With DFT-PBE, we obtain for EuAgBi in No. 194 (+2% biaxial strain parallel to (0001)) a magnetic moment of 2.3 μ_B/atom. With DFT-r2SCAN, we obtain for MnCoPdNi in No. 47 (-1% biaxial strain parallel to (100)) a magnetic moment of 1.7 μ_B/atom. With DFT-r2SCAN, we obtain for CuCrMnO4 in No. 74 a magnetic moment of 0.9 μ_B/atom. Calculations on MnCo in No. 221 with SCAN yield a magnetic moment of 2.1 μ_B/atom. With DFT-PBE, we obtain for Cu2VN2Br in No. 187 a magnetic moment of 0.1 μ_B/atom. With r2SCAN+rVV10, we obtain for C15 ZrFe2 in No. 227 (uniaxial strain ε = -2.25% along [110]) a magnetic moment of 1.1 μ_B/atom. Experiment gives unstrained ZrFe2 (cubic Laves, Fd-3m) a saturation moment per atom of 1.04 μB (polycrystal, 4.2 K, saturation magnetization). Calculations on Mn6ZnSnC2 in P4/mmm with PW91 yield a magnetic moment of 0.8 μ_B/atom. As measured, MnSn0.166667Zn0.166667C0.333333 (alloy, Pm-3m) has a saturation moment per atom of 0.192 μB (1.8 K, isothermal magnetization M(H)). With PW91, we obtain for Ba2CuS3 in P-6 a magnetic moment of 0.1 μ_B/atom. Calculations on Co2Ni5 in No. 71 (uniaxial strain ε = +2% along [100]) with WC yield a magnetic moment of 0.9 μ_B/atom. Calculations on Co7Pd3 in No. 156 (uniaxial strain ε = -1% along [1-100]) with DFT-PBE yield a magnetic moment of 1.3 μ_B/atom. Calculations on Fe2Co6NiSi3 in No. 139 (+2% axial strain along [100] at fixed cross-section) with DFT-PBEsol yield a magnetic moment of 1.0 μ_B/atom. With WC, we obtain for MnRu3 in Cmmm a magnetic moment of 0.9 μ_B/atom. Calculations on Fe7Co4Pt3 in P4/mmm with DFT-r2SCAN yield a magnetic moment of 2.1 μ_B/atom. With SCAN, we obtain for Fe in No. 139 ((001) biaxial strain, ε_∥ = +2%, ε_⊥ = 0) a magnetic moment of 0.0 μ_B/atom. When Fe (bct, I4/mmm) is measured, the saturation moment per atom is 2.2 μB (40 K, 0.8 nm film on MgO(001), Au capped, polarised neutron reflection). With DFT-PBE, we obtain for PtNi3 in No. 47 a magnetic moment of 0.6 μ_B/atom. When Ni0.75Pt0.25 (alloy) is measured, the saturation moment per atom is 0.44 μB. With rev-vdW-DF2, we obtain for InCrBr3 in No. 14 (-1% biaxial strain parallel to (001)) a magnetic moment of 0.8 μ_B/atom. Calculations on NiCo5Pd2 in No. 156 (+3% biaxial strain parallel to (0001)) with DFT-r2SCAN yield a magnetic moment of 1.3 μ_B/atom. With DFT-r2SCAN, we obtain for La2RuAlO6 in P4/mmm a magnetic moment of 0.1 μ_B/atom. With vdW-DF-C09, we obtain for MnCo7 in P4/mmm a magnetic moment of 1.3 μ_B/atom. With DFT-r2SCAN, we obtain for CsMnNiF6 in No. 74 a magnetic moment of 0.2 μ_B/atom. Calculations on murdochite-type Ni6MnO8 with PBE+U yield a magnetic moment of 0.2 μ_B/atom. Calculations on TiPtTe4 in No. 10 with WC yield a magnetic moment of 0.0 μ_B/atom. With DFT-PBE, we obtain for CoCuAl2 in No. 123 (+3% axial strain along [001] at fixed cross-section) a magnetic moment of 0.1 μ_B/atom. Calculations on FeCo3PtNi3 in No. 99 (+2% axial strain along [001] at fixed cross-section) with DFT-PBE yield a magnetic moment of 1.3 μ_B/atom.